First-principles data

When a Zn substitutional on Al in Ta3AlC2 MAX phase (25% Zn) is calculated with vdW-DF2, the density of states within about 0.4 eV of the Fermi energy is 0.289 states/eV per atom. When a (0001)-oriented surface of RbSn3 (P63/mmc, #194) (8.1 Å film) is calculated with PET-MAD-S 1.6 (machine-learned potential), the surface energy γ is 0.26 J m⁻². We ran r²SCAN+D3(BJ) on a free-standing 2D crystal of BiSb5Te9 (Cm, #8) (1 layer) and found that its m_e* is 0.11 m_0. When HfSiO4 (I41/amd) is calculated with SevenNet-l3i5 (machine-learned potential), the formation energy from the elements is -3.19 eV/atom. Measurements on it find a formation enthalpy of -2050.6 kJ/mol (hafnon (zircon structure), 298 K, drop solution calorimetry). When a free-standing 2D crystal of TiSnSe4 (P2/m, #10) (1 layer) is calculated with DFT (LDA) (remark: doubtful: it includes the strain energy of another functional's geometry), the energy of cleavage is 0.24 J m⁻². We ran DFT (LDA) on CsPbBrCl2 (P4/mmm, #123) and found that its hole effective mass (harmonic mean over directions) is 0.183 m_0. We ran SevenNet-l3i5 (machine-learned potential) on a (11-20)-oriented surface of ZnGeN2 (P3m1, #156) (7.9 Å film) and found that its surface energy γ is 1.05 J m⁻². We ran DFT-PBEsol on neutral Mg on the Ge site in Mg2SnGeO6 (R3, #146) (40-atom cell) and found that its average outward displacement of the defect's nearest neighbors is 0.132 Å and its maximum host-atom displacement is 0.152 Å. We ran MACE-MPA-0 (machine-learned potential) on a (110)-oriented surface of tetragonal SiS2 (I-42d, #122) (13.3 Å film) and found that its surface energy γ is 0.45 J m⁻². We ran DFT-PBE on a (111) film of Pt (about 12 Å thick) and found that its a is 2.805 Å, its mean NN distance is 2.794 Å and its thickness d from the bottommost to the topmost atom is 9.158 Å. We ran DFT-PBE on Hf3ZrN4 (Pm-3m, #221) and found that its bulk elastic modulus is 266 GPa. When Mn2FeCo (Immm, #71) is calculated with DFT-PBEsol, the formation energy from the elements is 0.11 eV/atom. We ran DFT-PBEsol on a (11-20)-oriented surface of PbSiC2 (R3m, #160) (8.5 Å film) and found that its E_vac − E_F is 4.63 eV. When orthorhombic V2O5 (Pmmn, #59) is calculated with PW91, the calculated direct band gap is 2.047 eV. Experimentally, it has a smallest direct gap of 2.3 eV (powder, diffuse reflectance). We ran DFT-r2SCAN on chalcopyrite-type CuPN2 and found that its a is 4.460 Å, its cell parameter along the c axis is 7.671 Å, its calculated density is 5.333 g/cm³, its mean NN distance is 1.757 Å and its minimum interatomic distance is 1.643 Å. Experiment gives it a = 4.503, c = 7.616 Å (powder X-ray diffraction). We ran DFT-PBE on spinel CdIn2O4 (Fd-3m, #227) and found that its a is 9.300 Å, its calculated density is 6.706 g/cm³, its mean NN distance is 2.212 Å and its mean interatomic distance between cadmium and its 4 nearest neighbouring atoms is 2.224 Å. In the lab, CdIn2O4 (Fd-3m) shows a = 9.115 Å (spinel) and a density of 6.92 g/cm³ (spinel, powder). When the (11-20) surface of MgZnO2 (R3m) (6.5 Å film) is calculated with MACE-MPA-0 (machine-learned potential), the surface energy γ is 1.15 J m⁻². We ran DFT (LDA) on a free-standing 2D crystal of NiBNBi (P4/nmm, #129) (2 layers) and found that its E_vac − E_F is 3.73 eV. We ran DFT (LDA) on a Cr substitutional on Mn in Sc2MnSe4 (I41/amd, #141) (1 in 4) (remark: doubtful: it includes the strain energy of another functional's geometry) and found that its ΔE_sub is 0.66 eV. We ran DFT-PBEsol on a neutral native P interstitial in WP (P-6m2, #187) (36-atom cell, P-rich) and found that its formation enthalpy is 5.37 eV. When a free-standing 2D crystal of Sn2Ge2P2IBr is calculated with HSEsol (remark: doubtful), the valence band maximum below the vacuum level is 5.56 eV. We ran HSE06@PBE on a (100)-oriented surface of Mg3ZnO4 (I4/mmm, #139) (6.4 Å film) and found that its electron affinity χ is 2.31 eV. We ran DFT-PBE on a (11-20)-oriented surface of NiHI (P63/mmc, #194) (8.8 Å film) and found that its E_vac − E_F is 5.25 eV. We ran DFT-PBE on a (001)-oriented surface of MnP-type IrSi (6.3 Å film) and found that its density of states within about 0.2 eV of the Fermi energy is 0.470 states/eV per atom. We ran DFT-PBEsol on Se substituting for As in CdGePAs (R3m) (1 in 7) and found that its density of states within about 0.4 eV of the Fermi energy is 0.351 states/eV per atom. We ran r²SCAN+D3(BJ) on InGaTe2 (P-6m2) and found that its a is 4.186 Å, its cell parameter along the c axis is 17.49 Å, its calculated density is 5.505 g/cm³, its mean NN distance is 2.681 Å and its mean interatomic distance between gallium and its 4 nearest neighbouring atoms is 2.633 Å. When a neutral Mn vacancy (10-fold site) in Mn6SnBi (P-6m2) (24-atom cell) is calculated with DFT-PBE, the average outward displacement of the defect's nearest neighbors is -0.006 Å and the maximum host-atom displacement is 0.162 Å. When Sn2S3Se (Cm, #8) is calculated with PET-OMAD-S+D3(BJ) (machine-learned potential), the formation energy from the elements is -0.53 eV/atom. When MnRhP4 (P2/m, #10) is calculated with DFT (LDA), the density of states within about 0.4 eV of the Fermi energy is 0.315 states/eV per atom, the spin polarization near the Fermi level is -6.73 % and the maximum local spin moment is 0.091 Bohr magnetons. When Ta substituting for Ti in half-Heusler TiPtSn (F-43m) (1 in 8) is calculated with PET-OMat-S+D3(BJ) (machine-learned potential), the ΔE_sub is 1.19 eV. When a (110)-oriented surface of zinc-blende CdS (F-43m, #216) (8.3 Å film) is calculated with DFT-HSE06, the valence band maximum below the vacuum level is 6.63 eV. As measured, CdS (phase not stated) has an ionisation energy of 6.7 eV (single crystal, (110) face, 1x1 surface). We ran HSEsol on a neutral O vacancy (next to 1 Cu and 1 Li) in LiLa4CuO8 (Cmmm) (28-atom cell) (remark: doubtful) and found that its calculated maximum gap around the Fermi energy is 1.053 eV.